First-principles data

| Formula | Space group | System | Method | Remark | Result | measured |
|---|---|---|---|---|---|---|
| C5H8F4N2O | C2/c | at 1.5 gigapascals | rVV10 | - | theoretical band gap 3.57 eV | - |
| Fe2La2O3S2 | I4/mmm | -1.2% [110] uniaxial strain | r²SCAN | - | lattice constant a 4.008 Å; lattice constant c 18.08 Å; density 5.737 g/cm³; mean distance to the nearest neighbour 2.297 Å; shortest distance from O to its first shell of neighbours 2.004 Å; longest distance from O to its first shell of neighbours 2.363 Å | unstrained Fe2La2O3S2 (I4/mmm): a = 4.04, c = 17.88 Å (powder, 295 K, combined X-ray and neutron Rietveld refinement) |
| Ag2PdPtFe6 | P4mm | - | GGA-PBEsol | - | formation energy 0.15 eV/atom | - |
| VTiB2 | Amm2 | - | PET-OMat-S (machine-learned potential) | - | volume 9.8 Å³/atom | - |
| V2SSe3 | Pmm2 | using the Mo2SSe3 cell parameters | HSE06+D3(BJ) | - | net magnetic moment 0.33 μB/atom | - |
| ScMg2N | R-3m | - | HSE | - | shear modulus (Hill average) 30.47 GPa; Young's modulus (Hill average) 78.95 GPa; elastic constant C11 159.0 GPa; elastic constant C12 42.39 GPa; elastic constant C13 23.55 GPa; elastic constant C33 101.6 GPa | - |
| InTa8 | I4/mmm | - | PET-OMat-S (machine-learned potential) | - | lowest optical phonon at the zone centre (negative if imaginary) 62.06 cm⁻¹ | - |
| CuPd2Al | P4/mmm | - | r²SCAN | - | elastic Debye temperature 394.8 K | - |
| C3H6N8O | P2_1/c | at 4 gigapascals | PET-OMat-S+D3(BJ) (machine-learned potential) | without LO-TO splitting | highest zone-center phonon frequency 3361 cm-1 | - |
| RhZrLiSi | F-43m | - | HSEsol | - | volume 14.2 Å³/atom | - |
| NbTa5Mo6 | Immm | on the lattice of NbW5Mo6 | GGA-PBEsol | - | density of states within about 0.4 eV of the Fermi level 0.648 states/eV per atom | - |
| Ni3Pd2Co3 | P3m1 | - | EAM (force field) | - | elastic constant C44 46.58 GPa; Poisson's ratio (Hill average) 0.344; longitudinal speed of sound in a polycrystal 4.905 km/s; transverse speed of sound in a polycrystal 2.390 km/s; elastic Debye temperature 347.6 K | - |
| Re2GaC | C2/m | - | rev-vdW-DF2 | doubtful: it includes the strain energy of another functional's geometry | formation energy 0.31 eV/atom | - |
| ZrHf5S2 | C2 | - | SevenNet-0 (machine-learned potential) | - | volume 20.7 Å³/atom | - |
| C6H6O4 | P2_1 | at 4 gigapascals | rVV10 | - | volume 7.9 Å³/atom | C6H6O4 (P21) at ambient pressure: volume 9.73 Å³/atom (173 K, diffraction) |
| quadruple perovskite Sn4Cu3SrO12 | - | - | r²SCAN | - | volume 11.5 Å³/atom | - |